Calculated properties

Al5InP6 [P31m] | PBEsol | elastic constant C13: 44.54 GPa | elastic constant C33: 165.9 GPa | elastic constant C44: 34.05 GPa | Poisson's ratio (Hill average): 0.285 | Vickers hardness (empirical estimate): 6.303 GPa | longitudinal speed of sound in a polycrystal: 6.989 km/s
Cu [Fm-3m] | PBE | elastic constant C44: 86.61 GPa | Poisson's ratio (Hill average): 0.337 | longitudinal speed of sound in a polycrystal: 4.932 km/s | transverse speed of sound in a polycrystal: 2.445 km/s | elastic Debye temperature: 358.4 K; vs experiment: C44 = 75.3 GPa (cubic, single crystal, 298 K, adiabatic), Poisson's ratio = 0.343 (A1 (fcc)), longitudinal speed of sound = 4700 m/s (mean value), transverse speed of sound = 2.325 km/s (polycrystal, 295 K), Debye temperature = 343 K (calorimetric, low temperature)
MoZn3 [#221], cell parameters taken from TiZn3 | PBE | bulk modulus: 110 GPa
NbTi3O8 [#10], (010) in-plane biaxial strain of +1% | r²SCAN+rVV10 (remark: doubtful) | density of states within about 0.4 eV of the Fermi level: 0.293 states/eV per atom
ordered W0.5Mo0.5Se2 [#187], (0001) in-plane biaxial strain of +2% | PET-MAD-S 1.6+D3(BJ) (machine-learned potential) | energy relative to the unstrained cell: 10.26 meV/atom | mean in-plane stress, positive in tension: 3.853 GPa
MnAl3 [#221] | PBEsol | magnetic moment: 0.49 μB per atom
ordered CdS0.5Se0.5 [#156] | r2SCAN | hole mass (harmonic mean over directions): 0.389 m_e
Sn5SiGe6 [P31m], -1% biaxial strain in the (0001) plane | PET-OMat-S (machine-learned potential) | energy relative to the unstrained cell: 2.214 meV/atom | mean in-plane stress, positive in tension: -1.263 GPa